Task: estimate the r2SCAN+U result for BeMnAl$_{2}$O$_{6}$ (beryllium manganese aluminum oxide) (P2$_{1}$).
Answer: bulk modulus 232 GPa

In the lab, BaCu2Se2 (Pnma) shows a band gap of 1.63 eV (diffuse reflectance).
Q: What does PBE give for BaCu2Se2 (I4/mmm)?
A: The computed band gap is 0.46 eV.